Calculated properties

## SrPd2Si2 (P4/nmm)
r²SCAN+SOC results
theoretical band gap: 0.00 eV

## rhombohedral Cd6ZnS2Se5 (R3m), under biaxial strain of -3.6% in the (0001) plane, other dimensions fixed
Stillinger-Weber (force field) results
energy relative to the unstrained cell: 31.97 meV/atom
mean in-plane stress, positive in tension: -5.737 GPa

## monoclinic neptunium disilicide (NpSi2) (C2/c), +2.4% [010] uniaxial strain
MACE-MPA-0 (machine-learned potential) results
energy relative to the unstrained cell: 5.624 meV/atom
uniaxial stress, positive in tension: 3.988 GPa

## rhombohedral Zr3Se5Te (R3)
vdW-DF-cx results
theoretical smallest direct gap: 0.870 eV

## orthorhombic Mn2FePb3 (Cmmm)
PET-OMat-S (machine-learned potential) results
formation energy: 0.31 eV per atom

## orthorhombic LuSiNO2 (Imma)
HSE06 results
remark: doubtful: it includes the strain energy of another functional's geometry
formation energy: -2.40 eV per atom

## trigonal Mo3S2Te4 (P3m1), at p = 1.5 GPa
rev-vdW-DF2 results
volume: 22.6 Å³ per atom

## tetragonal Sr2HfSe4 (I4/mmm)
PET-MAD-S 1.6 (machine-learned potential) results
remark: without LO-TO splitting
highest zone-center phonon frequency: 242 cm⁻¹

## thiourea (CH4N2S) (Pnma), at p = 3 GPa
rVV10 results
theoretical band gap: 2.92 eV

## cubic FrKLaAgCl6 (F-43m)
HSE06 results
theoretical band gap: 4.89 eV

## monoclinic TiSn3SSe7 (Pm), -0.8% equibiaxial strain in (001)
r²SCAN+D3(BJ) results
density of states within about 0.4 eV of the Fermi level: 0.287 states/eV per atom
energy relative to the unstrained cell: 1.248 meV/atom
mean in-plane stress, positive in tension: -0.956 GPa

## triclinic C11H20N2O3 (P1), at p = 2 GPa
SCAN0 results
theoretical band gap: 7.48 eV

## orthorhombic InBSbAs (Pmm2)
HSE06 results
density of states within about 0.4 eV of the Fermi level: 0.096 states/eV per atom

## trigonal Pb2Bi2S5 (P3m1), P3m1-ordered, unlike-pair fraction 36%
HSE06 results
remark: doubtful
theoretical band gap: 0.41 eV

## C3H9ClSn (P21/m)
mBJ results
remark: doubtful
hole mass (harmonic mean over directions): 5.834 m_e

## rhombohedral IrIn6O12 (R-3)
MACE-MPA-0+D3(BJ) (machine-learned potential) results
formation energy: -1.58 eV per atom

## rhombohedral NbSeSH (R3m), under uniaxial strain of -4.5% in the [11-20] direction, other dimensions fixed
DD-r²SCANH results
theoretical band gap: 2.12 eV

## hexagonal Zr6GaP2 (P-62m), +3% equibiaxial strain in (0001)
r²SCAN+D3(BJ)-ATM+SOC results
volume: 19.8 Å³ per atom

## tetragonal Mg2La2Sb2C (I4/mmm)
r2SCAN results
formation energy: -0.84 eV per atom

## VS3 (P-1), +3% shear strain between [100] and [010]
HSE06+D3(BJ) results
net magnetic moment: 0.00 μB per atom

## orthorhombic NbZr2N (Immm)
MACE-MPA-0 (machine-learned potential) results
formation energy: -0.82 eV per atom

## rhombohedral ScTi2VO6 (R3), R3-ordered, unlike-pair fraction 25%
r2SCAN results
net magnetic moment: 0.40 μB per atom

## TaVP2O10 (P4mm), at 6 GPa
DD-RSH-CAM results
theoretical smallest direct gap: 4.568 eV
median energy of the optical transitions: 10.34 eV

## rhombohedral iron(III) selenide (Fe2Se3) (R-3)
PBEsol+DMFT results
largest lasting moment of a d shell in the paramagnet: 1.016 μB
largest instantaneous moment of a d shell: 1.922 μB
mass enhancement of the quasiparticles: 1.966

## MnFeNi6 (P4/mmm), at 8 GPa
PBEsol results
change in volume: -3.459 %

## rhombohedral bismuth oxyfluoride (BiOF) (R-3m), at p = 6 GPa
PET-MAD-S 1.6 (machine-learned potential) results
volume: 14.5 Å³ per atom
lab value: BiOF (P4/nmm) at ambient pressure: volume 14.66 Å³/atom (diffraction)

## monoclinic In3GaTeSe3 (Pm), Pm-ordered, unlike-pair fraction 39%
HSE06+D3(BJ) results
theoretical band gap: 0.70 eV

## hexagonal LaLi3Al2 (P6/mmm), -0.5% [11-20] uniaxial strain
HSE06 results
energy relative to the unstrained cell: -0.612 meV/atom
uniaxial stress, positive in tension: 1.884 GPa

## trigonal In5AlAs4Sb2 (P3m1)
PET-OMAD-S (machine-learned potential) results
bulk modulus: 50 GPa

## La3Au2 (R-3c)
PET-OMAD-S (machine-learned potential) results
remark: without LO-TO splitting
highest zone-center phonon frequency: 125 cm⁻¹

## monoclinic C4H6N6O3 (C2/c), +1.2% equibiaxial strain in (001)
HSE06+D3 results
longest distance from O to its first shell of neighbours: 1.352 Å

## orthorhombic FeHf2Si2 (Immm)
SevenNet-0 (machine-learned potential) results
volume: 15.7 Å³ per atom